Simulation summary

## ordered Hf<sub>0.5</sub>Ti<sub>0.5</sub>O<sub>2</sub> (#11)
DFT-PBEsol results
cell volume per atom: 10.5 Å³/atom

## elemental sulfur (S) (#152)
revPBE+D3 results
cell volume per atom: 26.1 Å³/atom
expt.: S (Fddd): volume = 25.32 Å³/atom (diffraction)

## anatase titanium(IV) oxide (#141), +1% isotropic strain within the (001) plane
DFT-PBEsol results
cell volume per atom: 11.4 Å³/atom
expt.: unstrained TiO2 (I41/amd): volume = 12.01 Å³/atom (diffraction)

## baddeleyite (zirconium(IV) oxide), +1% axial strain in the [001] direction
DFT-PBEsol results
cell volume per atom: 11.7 Å³/atom
expt.: unstrained ZrO2 (P21/c): volume = 11.73 Å³/atom (298 K, diffraction)

## rock-salt CsCl (Fm-3m)
DFT-PBE results
cell volume per atom: 44.2 Å³/atom
expt.: volume = 43.24 Å³/atom (diffraction)

## RbNaO8Cl2 (R3m)
PBE+D3(BJ) results
cell volume per atom: 17.9 Å³/atom

## La<sub>2</sub>ScAlO<sub>6</sub> (#123)
DFT (r2SCAN) results
cell volume per atom: 12.1 Å³/atom

## TiIn (#123)
MS2 results
cell volume per atom: 18.6 Å³/atom

## CdCoO<sub>2</sub> (#115), +0.5% axial strain in the [110] direction
MACE-MPA-0 (machine-learned potential) results
cell volume per atom: 14.4 Å³/atom

## Zr<sub>2</sub>Al (#140), -0.5% isotropic strain within the (001) plane
EAM (force field) results
remark: doubtful: it relaxed to a cell whose proportions differ from the given one's by over 8%
cell volume per atom: 21.3 Å³/atom

## WMoN2 (Cc)
DFT (r2SCAN) results
cell volume per atom: 10.1 Å³/atom

## Sr<sub>3</sub>Co<sub>8</sub>Al (#194)
DFT-PBE results
cell volume per atom: 16.7 Å³/atom

## Y<sub>2</sub>GaSn<sub>2</sub>As (#38), -2.4% axial strain in the [100] direction
DFT-PBE results
cell volume per atom: 23.9 Å³/atom

## cubic BaNbO<sub>3</sub>, -3% isotropic strain within the (001) plane
DFT-PBE results
cell volume per atom: 13.5 Å³/atom
expt.: unstrained BaNbO3 (Pm-3m): volume = 13.18 Å³/atom (diffraction)

## Mn6IrNiN2 (P4/mmm)
DFT-PBEsol results
cell volume per atom: 10.1 Å³/atom

## cuprite-type disilver oxide
DFT (LDA) results
cell volume per atom: 16.8 Å³/atom
expt.: volume = 17.98 Å³/atom (diffraction)